Computed values

| compound | space group | theory | remark | result | expt. |
|---|---|---|---|---|---|
| Ba3Ta2Se9 | P21/c | r²SCAN+rVV10 | - | calculated minimum vertical gap between the valence and conduction bands 1.51 eV; calculated band gap with SOC 1.48 eV | band gap 1.6 eV (monoclinic Ba3TM2Se9 type, powder, 298 K, UV-vis diffuse reflectance) |
| hibonite (CaAl12O19) | - | HSE06 | - | calculated minimum vertical gap between the valence and conduction bands 6.39 eV; calculated band gap with SOC 6.39 eV | - |
| C12H12NaO12Tb | C2221 | HSE06 | 4f levels left out | calculated minimum vertical gap between the valence and conduction bands 3.77 eV | - |
| KPbSCl | R3m | HSE06 | - | calculated minimum vertical gap between the valence and conduction bands 3.21 eV; calculated band gap with SOC 2.66 eV; calculated smallest direct gap including spin–orbit coupling (SOC) 2.80 eV | - |
| Li4MnPtO6 | C2 | r²SCAN+U | - | calculated minimum vertical gap between the valence and conduction bands 2.05 eV; calculated band gap with SOC 1.78 eV | - |
| Rb6Mn3Br14 | P3 | HSE06 | - | calculated minimum vertical gap between the valence and conduction bands 0.66 eV | - |
| CsPuSnTe3 | P21/m | HSE06 | - | calculated minimum vertical gap between the valence and conduction bands 1.33 eV | - |
| LiSbF6 | R-3 | HSE06 | - | calculated minimum vertical gap between the valence and conduction bands 7.76 eV; calculated band gap with SOC 7.76 eV; calculated smallest direct gap including spin–orbit coupling (SOC) 7.76 eV | - |
| CsZnAuS2 | Cmme | HSE06 | - | calculated minimum vertical gap between the valence and conduction bands 2.75 eV; calculated band gap with SOC 2.51 eV; calculated smallest direct gap including spin–orbit coupling (SOC) 2.52 eV | - |
| AgAuF4 | C2/c | r²SCAN+rVV10 | - | calculated minimum vertical gap between the valence and conduction bands 1.62 eV; calculated band gap with SOC 1.64 eV | - |
| Na3AlP2 | Ibam | HSE06 | - | calculated minimum vertical gap between the valence and conduction bands 2.34 eV; calculated band gap with SOC 2.19 eV | - |
| YbH2 | P63/mmc | HSE06 | - | calculated minimum vertical gap between the valence and conduction bands 1.58 eV; calculated band gap with SOC 0.00 eV | - |
| Sr3Cu3(PO4)4 | C2/c | HSE06 | - | calculated minimum vertical gap between the valence and conduction bands 3.57 eV | - |
| KBiCuCl6 | C2 | HSE06 | - | calculated minimum vertical gap between the valence and conduction bands 2.53 eV; calculated band gap with SOC 2.41 eV | - |
| Li2CuF4 | P4122 | HSE06 | - | calculated minimum vertical gap between the valence and conduction bands 5.05 eV | - |
| Sr2MgWO6 | P21/c | HSE06 | - | calculated minimum vertical gap between the valence and conduction bands 4.50 eV; calculated band gap with SOC 4.47 eV; calculated smallest direct gap including spin–orbit coupling (SOC) 4.47 eV | Sr2MgWO6 (I4/m): optical gap 3.6 eV (at room temperature, from the onset of optical absorption) |
| HfSnSe3 | Pnma | HSE06 | - | calculated minimum vertical gap between the valence and conduction bands 1.35 eV; calculated band gap with SOC 1.31 eV; calculated smallest direct gap including spin–orbit coupling (SOC) 1.33 eV | - |
| BaNiF6 | R-3m | HSE06 | - | calculated minimum vertical gap between the valence and conduction bands 4.07 eV; calculated band gap with SOC 4.06 eV | - |
| YAgNpS4 | Imma | HSE06 | - | calculated minimum vertical gap between the valence and conduction bands 2.40 eV | - |
| Sc3AlO6 | R-3 | HSE06 | - | calculated minimum vertical gap between the valence and conduction bands 6.34 eV; calculated band gap with SOC 6.29 eV | - |
| SnH3SBr3 | Pmc21 | HSE06 | - | calculated minimum vertical gap between the valence and conduction bands 1.39 eV; calculated band gap with SOC 1.22 eV; calculated smallest direct gap including spin–orbit coupling (SOC) 1.23 eV | - |
| Sr2CuWO6 | C2/m | HSE06 | - | calculated minimum vertical gap between the valence and conduction bands 3.89 eV; calculated band gap with SOC 3.84 eV | - |
| BaCaCrF7 | P21/c | HSE06 | - | calculated minimum vertical gap between the valence and conduction bands 5.79 eV | - |
| Li3AgNp2S6 | C2/m | HSE06 | - | calculated minimum vertical gap between the valence and conduction bands 1.40 eV | - |